{"compound": "Li2BAsO4", "space_group": "Pc", "method": "DFT (PBEsol)", "energy of formation [eV per atom]": -1.95}
{"compound": "K3InAl4Te8", "space_group": "Cc", "method": "DFT (r2SCAN)", "energy of formation [eV per atom]": -0.84}
{"compound": "Sr2Sn", "space_group": "Pnma", "method": "r2SCAN+rVV10", "mean electron mass [electron masses]": 0.25}
{"compound": "NaAg2PS4", "space_group": "I-42m", "method": "DD-r2SCANH with spin-orbit coupling", "excess of the least direct gap over the band gap by DD-r2SCANH [eV]": 0.46}
{"compound": "SrPbHf2O6", "space_group": "Imm2", "method": "hybrid DFT (HSE06)", "volume [Å³ per atom]": 13.8}
{"compound": "BePdS2", "space_group": "P-4m2", "method": "DFT (r2SCAN)", "energy of formation [eV per atom]": -0.83}
{"compound": "YSnSbO6", "space_group": "P312", "method": "DFT (r2SCAN)", "electronic permittivity by r2SCAN": 3.67}
{"compound": "antimony triiodide", "space_group": "P6_3/mmc", "method": "r2SCAN+D4", "volume [Å³ per atom]": 49.2, "lab value": "SbI3 (R-3): volume 42.20 Å³/atom (diffraction)"}
{"compound": "TlPbSeBr", "space_group": "P4/mmm", "method": "optB86b-vdW", "volume [Å³ per atom]": 31.9}
{"compound": "Cs3HfTe3I", "space_group": "P6_3", "method": "r2SCAN+rVV10", "density [g/cm³]": 5.07, "energy above competing phases [meV/atom]": 20, "cohesive energy [eV/atom]": 3.60}
{"compound": "BaP3", "space_group": "P21/c", "method": "r2SCAN+rVV10", "net moment [μB per atom]": 0.00}
{"compound": "HfZr2N3", "space_group": "R-3m", "method": "DFT (r2SCAN)", "energy of formation [eV per atom]": -1.93}
{"compound": "Ca4Pt7Ge6", "space_group": "Im-3m", "method": "a learned potential, quasi-harmonic to first order, on a structure that the potential relaxed and DFT didn't", "mean linear thermal expansion at 300 K by a learned potential [10⁻⁶/K]": 12.1, "mean linear thermal expansion from 300 to 1000 K by a learned potential [10⁻⁶/K]": 12.6, "mean Grüneisen parameter at 300 K by a learned potential": 1.96, "thermal pressure coefficient at 300 K by a learned potential [MPa/K]": 4.36, "thermal expansion along a at 300 K by a learned potential [10⁻⁶/K]": 12.1, "thermal expansion along b at 300 K by a learned potential [10⁻⁶/K]": 12.1}
{"compound": "LiGeBr3", "space_group": "P6_3", "method": "r2SCAN+rVV10, for one domain at 0 K", "size of the longitudinal piezoelectric coefficient d along c [pC/N]": 35.1}
{"compound": "Y2B3C5", "space_group": "Amm2", "method": "DFT (PBEsol)", "density [g/cm³]": 4.58, "states at Fermi level [per eV per atom]": 0.19}
{"compound": "ThZnSbP", "space_group": "P3m1", "method": "HSE06, of the electrons alone, at long wavelengths", "birefringence": 0.392, "refractive index": 3.660}